Calculated properties

Q: What does PBE give for half-Heusler LaPtBi?
A: The mean atomic volume is 28.2 A^3/atom.

Task: estimate the r2SCAN result for Fe2Pd3 in I4/mmm, No. 139.
Answer: net magnetic moment μ 1.50 μB/atom

Q: What does PBEsol give for WSi2 in Fddd, No. 70?
A: The density of states within about 0.4 eV of the Fermi energy is 0.325 states/eV per atom.

Task: estimate the HSE06@PBE result for ordered Sn0.5Ge0.25Si0.25O2 in Cmmm, No. 65 (+1.2% uniaxial strain along [001]).
Answer: calculated min. direct gap 3.204 eV

Task: estimate the r²SCAN+SOC result for BiInAsSb in R3m, No. 160.
Answer: density of states within about 0.2 eV of the Fermi energy 0.511 states/eV per atom

Q: What does RPBE give for rutile-type NiF2 (remark: not the ground state)?
A: The net magnetic moment μ is 0.67 μB/atom.

Task: estimate the PBE result for PdPt3Ge2Si2 in Pm, No. 6 (+2.4% biaxial strain in the (001) plane).
Answer: largest Si–ligand distance in the first coordination shell 3.050 Å and perpendicular strain ε⊥ along the (001) normal -2.394 %

Q: What does HSE06@PBE give for spinel CdAl2S4?
A: The calculated Eg is 3.49 eV.
As measured, CdAl2S4 (tetragonal, I-4) has a band gap of 4.2 eV (approximate).

Task: estimate the rSCAN result for HfMoN2 in P-6m2, No. 187.
Answer: density of states within about 0.2 eV of the Fermi energy 0.590 states/eV per atom and mean Fermi speed 2.685 10⁵ m/s

Task: estimate the LDA result for MgZn2O3 in P3m1, No. 156 (P3m1 order with 33% unlike pairs).
Answer: mean atomic volume 11.6 A^3/atom

Task: estimate the HSE03 result for HgMgSeTe in R3m.
Answer: calculated min. direct gap 0.511 eV

Q: What does PBEsol give for GaAl2As3 in P3m1 (+1% biaxial strain in the (11-20) plane)?
A: The mean atomic volume is 23.3 A^3/atom.

Task: estimate the HSE06@PBE result for wurtzite BeS (at 10 GPa).
Answer: calculated Eg 4.31 eV
In experiments on BeS (F-43m) at ambient pressure, the band gap is 5.5 eV.

Task: estimate the PBE result for PtPdGe2 in Pmc21.
Answer: density of states within about 0.2 eV of the Fermi energy 0.264 states/eV per atom

Task: estimate the SevenNet-l3i5+D3(BJ) (machine-learned potential) result for ordered In0.4Ga0.6N in R3m, No. 160 (-1% biaxial strain in the (0001) plane).
Answer: strain energy per atom 2.691 meV per atom and average in-plane stress (σxx + σyy)/2 (tensile > 0) -3.322 GPa

Task: estimate the LDA result for ordered Ge0.25Si0.75 in P-4m2, No. 115 (+3% biaxial strain in the (100) plane) (remark: doubtful: the gap is so narrow that the bands may be crossed or inverted).
Answer: calculated min. direct gap 0.339 eV

Q: What does MACE-MPA-0 (machine-learned potential) give for AgLiTaNbO6 in R3, No. 146?
A: The C44 is 39.86 GPa, the polycrystalline Poisson's ratio ν (Hill average) is 0.290, the isotropic aggregate VP is 5.014 km s⁻¹, the transverse sound velocity vt of the polycrystalline aggregate is 2.725 km s⁻¹ and the Debye temperature from elastic wave velocities is 394.9 K.

Q: What does PBEsol give for Zn2SnGeO6 in R3 (+3% uniaxial strain along [0001], other dimensions held)?
A: The CBM effective mass is 0.18 mₑ.

Q: What does Buckingham (force field) give for TiO2 in P6_222, No. 180 (-3% biaxial strain in the (11-20) plane)?
A: The mean atomic volume is 21.1 A^3/atom.
As measured, unstrained TiO2 (P42/mnm) has a volume of 10.39 Å³/atom (diffraction).

Q: What does MACE-MPA-0 (machine-learned potential) give for Rb3NbO8 in I-42m, No. 121?
A: The mean atomic volume is 17.7 A^3/atom.

Task: estimate the PBE result for zinc-blende Si0.5Ge0.5.
Answer: GH 56.19 GPa, aggregate Young's modulus Y (VRH) 134.4 GPa, ΔE (vs. P-3m1 phase) -0.59 meV per atom, polycrystalline Poisson's ratio ν (Hill average) 0.196 and empirical Vickers hardness estimate 8.485 GPa

Task: estimate the optB88-vdW result for ordered Zr0.5Ti0.5SSe in P3m1, No. 156.
Answer: formation enthalpy -1.44 eV per atom

Task: estimate the GFN1-xTB (tight binding) result for GaAl2P3 in I-4m2, No. 119 (-1% biaxial strain in the (100) plane).
Answer: mean atomic volume 21.5 A^3/atom

Task: estimate the PBEsol result for MoSTe in Pm, No. 6.
Answer: calculated min. direct gap 0.640 eV